Simulation summary

Calculations on Ca3WN4 (calcium tungsten nitride) (space group Pnma, orthorhombic) with r2SCAN yield a formation energy of -1.3 eV/atom. With r²SCAN+rVV10, we obtain for YPSe3S (space group P-1, triclinic) a formation energy of -1.1 eV/atom. With r²SCAN+rVV10, we obtain for alpha-MoHg2O4 (space group C2/c, monoclinic) a formation energy of -1.4 eV/atom. With r2SCAN, we obtain for BeZnSi2N4 (space group I-4, tetragonal) a formation energy of -1.1 eV/atom. With r2SCAN, we obtain for LaBS3 (space group Pna2_1, orthorhombic) a formation energy of -1.6 eV/atom. Calculations on Ba2YAlTe5 (barium yttrium aluminum telluride) (space group Cmc2_1, orthorhombic) with r²SCAN+rVV10 yield a formation energy of -1.6 eV/atom. With r²SCAN+rVV10, we obtain for AgCuIn2Se4 (space group I-42m) a formation energy of -0.5 eV/atom. With r2SCAN, we obtain for Sr(BH4)2 (space group Pbcn) a formation energy of -0.4 eV/atom. Calculations on CsP4N7 (space group Pnma, orthorhombic) with r2SCAN yield a formation energy of -0.6 eV/atom. Calculations on In2CrF6 (indium chromium fluoride) (space group P-1, triclinic) with r²SCAN+U yield a formation energy of -2.6 eV/atom. With r²SCAN+rVV10, we obtain for Mg2Ga2S5 (space group P-3m1) a formation energy of -1.2 eV/atom. As measured, USrO4 (R-3m) has a formation enthalpy of -3.438 eV/atom (α, 298.15 K, solution calorimetry). With r2SCAN, we obtain for rhombohedral USrO4 a formation energy of -3.5 eV/atom. With r²SCAN+U, we obtain for LaCu3Co4O12 (space group Im-3) a formation energy of -1.4 eV/atom. As measured, SiS2 (Ibam) has a formation enthalpy of -250 kJ/mol (298 K, thermochemical tables). With r²SCAN+rVV10, we obtain for CdI2-type SiS2 a formation energy of -0.7 eV/atom. With r²SCAN+U, we obtain for Ca2Mn3O8 (space group C2/m) a formation energy of -2.4 eV/atom. Calculations on Y6N5 (yttrium nitride) (space group C2/m, monoclinic) with r2SCAN yield a formation energy of -1.8 eV/atom. With r²SCAN+U, we obtain for CuNiF5 (space group P-1) a formation energy of -1.8 eV/atom. Experiment gives Cs2UO4 (I4/mmm) a formation enthalpy of -461 kcal/mol (298 K). With r2SCAN, we obtain for Cs2UO4 (space group I4/mmm) a formation energy of -2.8 eV/atom. Calculations on TlSc(SO4)2 (space group P-3m1) with r2SCAN yield a formation energy of -2.0 eV/atom. With r2SCAN, we obtain for langasite-type TaAl3Ca3Si2O14 a formation energy of -3.3 eV/atom. With r2SCAN, we obtain for TiSnO4 (space group I41md) a formation energy of -2.5 eV/atom. With r²SCAN+rVV10, we obtain for V2MoO8 (space group Cm) a formation energy of -2.3 eV/atom. With r2SCAN, we obtain for CuH2Se2O6 (space group P2_1/c, monoclinic) a formation energy of -0.9 eV/atom. Calculations on SrB2Se6 (space group Cmc21) with r²SCAN+rVV10 yield a formation energy of -0.6 eV/atom. Calculations on Sc2MgSe4 spinel with r2SCAN yield a formation energy of -1.8 eV/atom. Calculations on SrY2Se4 (space group Pnma) with r²SCAN+rVV10 yield a formation energy of -2.3 eV/atom. With r²SCAN+rVV10, we obtain for NH4NaPO3F·H2O (space group Pc, monoclinic) a formation energy of -1.5 eV/atom. With r2SCAN, we obtain for Pb5Zr2Ti3O15 (lead zirconium titanium oxide) (space group Pmm2, orthorhombic) a formation energy of -2.6 eV/atom. With r²SCAN+U, we obtain for ScCrF6 (scandium chromium fluoride) (space group Fm-3m, cubic) a formation energy of -3.7 eV/atom. With r2SCAN, we obtain for monoclinic NaSbS2 (space group C2/c, monoclinic) a formation energy of -0.8 eV/atom. With r2SCAN, we obtain for Ti4C3 (titanium carbide) (space group C2/m, monoclinic) a formation energy of -0.8 eV/atom. Calculations on Na3CrF6 (sodium chromium fluoride) (space group P2_1/c, monoclinic) with r²SCAN+U yield a formation energy of -3.1 eV/atom.